Computed values

Within DFT (PBEsol), the Pt-Cu-In-Sn compound PtCuIn3Sn (Pmm2) is found to have an atomic volume of 21.1 Å3/atom. SrZnO2 (Pnma) was studied in r2SCAN+rVV10, where its atomic volume equals 13.6 Å3/atom. Measurements on SrZnO2 (Pnma) find a volume of 13.90 Å³/atom (diffraction). beryllium gallium oxide (BeGa2O4) (P21/m) was studied in DFT (r2SCAN), where its atomic volume equals 11.2 Å3/atom. Re3SnSbAs5 (Cmce) was studied in r2SCAN+rVV10, where its atomic volume equals 17.9 Å3/atom. Within DFT (r2SCAN), barium titanium niobium oxide (Ba3TiNb2O10) (Cmcm) is found to have an atomic volume of 14.2 Å3/atom. Within DFT (r2SCAN), ReZn (P-3m1) is found to have an atomic volume of 14.4 Å3/atom. AgSbI4 (P2/c) was studied in r2SCAN+rVV10, where its atomic volume equals 37.5 Å3/atom. K2AuAs (Cmcm) was studied in DFT (r2SCAN), where its atomic volume equals 29.7 Å3/atom. the Re-Pt compound RePt2 (P63/mmc) was studied in DFT (r2SCAN), where its atomic volume equals 15.1 Å3/atom. CuBe (Pm-3m) was studied in DFT (r2SCAN), where its atomic volume equals 9.6 Å3/atom. In experiments on it, the volume is 9.82 Å³/atom (diffraction). BiSBr (Pnma) was studied in r2SCAN+D4, where its atomic volume equals 29.5 Å3/atom. Experiment gives it a volume of 26.00 Å³/atom (diffraction). Within DFT (PBEsol), the Sr-Au compound Sr2Au9 (Pmmm) is found to have an atomic volume of 21.6 Å3/atom.